Calculated properties

Compound & Symmetry & System & experiment & Theory & Remark & Result \\
\hline
MgO & R$\bar{3}$m, no. 166 & biaxially strained by -2.4% in the (111) plane & - & DFT-PBE & - & lattice parameter a 2.931 angstrom; c-axis lattice parameter 7.414 angstrom \\
ordered WS$_{1.5}$Se$_{0.5}$ & Cm, no. 8 & sheet, 1-layer & - & rev-vdW-DF2 & - & calculated bandgap energy 1.85 eV \\
Ga$_3$P$_2$As & Imm2, no. 44 & (010) slab, 11.8 Å thin film & - & HSE06@PBE & - & calculated smallest valence-to-conduction band gap at the same k-point 2.061 eV \\
Ta$_2$O$_5$ & Cmmm, no. 65 & (010) slab, 13.0 Å thin film & - & PET-OMat-S (machine-learned potential) & - & surface energy per unit area 0.63 J m-2 \\
ordered Ge$_{0.2}$Si$_{0.8}$ & Cm, no. 8 & neutral Li$_\text{i}$ defect, 30-site supercell, μ_Si at the Si-rich limit & - & DFT-r2SCAN & doubtful: it includes the strain energy of another functional's geometry & defect formation enthalpy ΔH$_f$ 0.44 eV \\
MgZn$_2$Te$_3$ & Imm2, no. 44 & neutral V$_\text{Mg}$ defect, 30-atom host supercell, chemical potentials taken from the elemental phases & - & DFT (LDA) & doubtful: it includes the strain energy of another functional's geometry & defect formation enthalpy ΔH$_f$ 3.58 eV \\
HInO$_2$ & Pmn2$_1$, no. 31 & - & optical gap 3.7 eV (at an unstated temperature, by diffuse reflectance, on a powder) & DFT-PBE & - & calculated largest eigenvalue gap in the neighborhood of the Fermi level 1.754 eV; calculated energy separation between the highest filled and lowest empty states 1.754 eV \\
ZrZn$_2$Ga & P4/mmm, no. 123 & - & - & DFT-PBEsol & - & average DOS within approximately ±0.4 eV of the Fermi level 0.327 states/eV per atom \\
Li$_2$ZnOSe & P4/mmm, no. 123 & neutral V$_\text{O}$ defect, 40-atom host supercell, chemical potentials taken from the elemental phases & - & DFT-r2SCAN & - & defect formation enthalpy ΔH$_f$ 4.63 eV \\
ordered Mg$_{0.5}$Cd$_{0.5}$I$_2$ & - & neutral V$_\text{I}$ defect (next to 1 Cd and 2 Mg) in a sheet, 36-atom host supercell, chemical potentials taken from the elemental phases & - & SevenNet-0 (machine-learned potential) & - & defect formation enthalpy ΔH$_f$ 1.30 eV \\
ordered AgAl$_{0.5}$In$_{0.5}$W$_2$O$_8$ & P2, no. 3 & - & - & DFT-r2SCAN & - & theoretical density 7.703 g cm⁻³; mean nearest-neighbour distance 1.888 angstrom; lattice parameter a 4.989 angstrom; lattice constant b 5.780 angstrom; c-axis lattice parameter 10.08 angstrom; angle β between the conventional lattice vectors a and c 90.42 ° \\
ordered Zr$_{0.5}$Ti$_{0.5}$Ge & R$\bar{3}$m, no. 166 & (11$\bar{2}$0) slab, 7.6 Å thin film & - & DFT (LDA) & - & average DOS within approximately ±0.2 eV of the Fermi level 0.808 states/eV per atom \\
Nb5VN3 & Cm & (010) surface, 4.6 Å film & - & DFT-PBE & - & mean nearest-neighbour distance 2.021 angstrom; z$_{max}$ − z$_{min}$ of the slab's atomic positions 2.937 angstrom; minimum atomic pair distance r$_{min}$ 1.984 angstrom \\
ordered W$_{0.8}$Mo$_{0.2}$ & Fmmm, no. 69 & (010) slab, 6.8 Å thin film & - & EAM (force field) & - & surface energy per unit area 2.49 J m-2 \\
MnNiP & P$\bar{6}$2m, no. 189 & - & - & DFT-PBEsol & - & average DOS within approximately ±0.4 eV of the Fermi level 0.651 states/eV per atom; spin polarisation in the vicinity of the Fermi level -47.42 %; maximum site-projected spin moment 2.263 μ_B \\
BaCa$_2$F$_6$ & Immm, no. 71 & (010) slab, 5.8 Å thin film & - & DFT-PBE & - & VBM depth below vacuum 7.06 eV \\
PtPd$_3$Ni$_2$Si$_3$ & Amm2, no. 38 & (010) slab, 21.2 Å thin film & - & DFT-PBE & doubtful: it includes the strain energy of another functional's geometry & surface energy per unit area 1.95 J m-2 \\
GeBiSbTe4 & R3m & sheet, 1 layer & - & optB88-vdW & doubtful & E$_{vac}$ − E$_{CBM}$ 4.88 eV \\
MnCuZn$_2$ & P4/mmm, no. 123 & (110) slab, 3.8 Å thin film & - & DFT (LDA) & - & work function φ 4.08 eV \\
NaCl-type ScS & - & (001) slab, 10.3 Å thin film & - & DFT-PBEsol & - & work function φ 2.88 eV \\
SnGe$_2$S$_2$O$_4$ & P1, no. 1 & - & - & DFT-PBEsol & - & cell volume per atom 17.5 Å^3/atom \\
HfSn3O8 & Pmmm & neutral Sn vacancy (site 1 of 3), 24-atom cell, from the pure elements & - & DFT-PBE & - & defect formation enthalpy ΔH$_f$ 11.70 eV \\
TiNbRu$_4$Al$_2$ & R$\bar{3}$m, no. 166 & - & - & DFT-PBEsol & - & formation energy from the elements -0.70 eV per atom \\
Y2InN3 & I4/mmm & neutral In interstitial, 30-atom cell, from the pure elements & - & SevenNet-l3i5 (machine-learned potential) & - & defect formation enthalpy ΔH$_f$ 5.17 eV \\
karrooite (MgTi$_2$O$_5$) & Cmcm, no. 63 & - & band gap 3.4 eV (pseudobrookite) & DFT-PBE & - & calculated smallest valence-to-conduction band gap at the same k-point 2.875 eV \\
Li2Ca & Fd-3m & neutral Ca vacancy, 24-atom cell & - & DFT-PBEsol & - & average displacement of first-nearest-neighbor atoms away from the defect site 0.006 angstrom; largest atomic shift in the host crystal 0.219 angstrom \\
LuFe$_2$ & Fd$\bar{3}$m, no. 227 & - & ordered moment 1.7 μB (for Fe, by neutron diffraction) & DFT-PBEsol & - & average DOS within approximately ±0.4 eV of the Fermi level 0.913 states/eV per atom; spin polarisation in the vicinity of the Fermi level -2.16 %; maximum site-projected spin moment 1.611 μ_B \\
Y5Sc3In4N12 & I-4m2 & - & - & DFT (LDA) & doubtful: it includes the strain energy of another functional's geometry & formation energy from the elements -1.39 eV per atom \\
ordered InSe$_{0.5}$S$_{0.5}$ & P4/mmm, no. 123 & - & - & AM05 & doubtful: it includes the strain energy of another functional's geometry & mixing energy relative to InSe and InS in the Fm$\bar{3}$m structure 9.304 meV atom⁻¹ \\
Sb$_3$Al$_3$P$_2$As$_4$ & Cm, no. 8 & - & - & DFT-PBEsol & doubtful: the gap is so narrow that the bands may be inverted & electron band mass 0.20 m_0 \\
NbMoN$_2$ & P$\bar{6}$m2, no. 187 & (11$\bar{2}$0) slab, 4.4 Å thin film & - & DFT-PBEsol & - & mean nearest-neighbour distance 2.016 angstrom; z$_{max}$ − z$_{min}$ of the slab's atomic positions 2.879 angstrom; minimum atomic pair distance r$_{min}$ 1.993 angstrom \\
PdNiSi$_4$ & R$\bar{3}$m, no. 166 & - & - & DFT-PBEsol & - & cell volume per atom 14.5 Å^3/atom \\